Computed values

formula & space group & case & theory & mean atomic volume [Å3/atom] & measured \\
\hline
MgLa4Ag2Zn & R-3m & - & HSE06 hybrid DFT & 28.9 & - \\
cubic Zr4IrRh3As4 & P-43m & - & PET-OMAD-S+D3(BJ) (machine-learned potential) & 17.9 & - \\
cubic CdScRhPt & F-43m & - & DFT (PBEsol) & 16.3 & - \\
Pt2Ag3 & I4/mmm & - & mBEEF & 16.1 & - \\
InBiS2 & P2/c & - & DFT (PBEsol) & 24.6 & - \\
orthorhombic MgAg2SnTe4 & Fmm2 & - & r2SCAN meta-GGA & 33.6 & - \\
tetragonal Sr2Ca2Sb2S & I4/mmm & - & HSE06 hybrid DFT & 33.0 & - \\
orthorhombic BeCu2SiS4 & Ama2 & - & PET-OMAD-S (machine-learned potential) & 16.3 & - \\
TlNaCdS2 & P2/c & - & PET-MAD-S 1.6 (machine-learned potential) & 30.7 & - \\
hexagonal Ta2WMoSe8 & P-6m2 & -1.6% axial strain in the [11-20] direction & rev-vdW-DF2 & 21.1 & - \\
rhombohedral AgCu2Bi4 & R-3m & P = 6 GPa & HSE06 hybrid DFT & 22.9 & - \\
2H beta-GaSe & - & +1% axial strain in the [11-20] direction & rev-vdW-DF2 & 25.2 & unstrained GaSe (P63/mmc): volume 24.13 Å³/atom (diffraction) \\
Ni3Au4 & I4/mmm & spins alternating (110) planes & DFT (PBEsol) & 14.1 & - \\
triclinic C10H4Cl5NO2S & P-1 & - & rev-vdW-DF2 & 14.9 & volume 15.86 Å³/atom (294 K, diffraction) \\
monoclinic Ge2HfZrO6 & Pm & - & r2SCAN meta-GGA & 14.1 & - \\
Hf2FeSi & Cmcm & - & MACE-MPA-0 (machine-learned potential) & 16.2 & - \\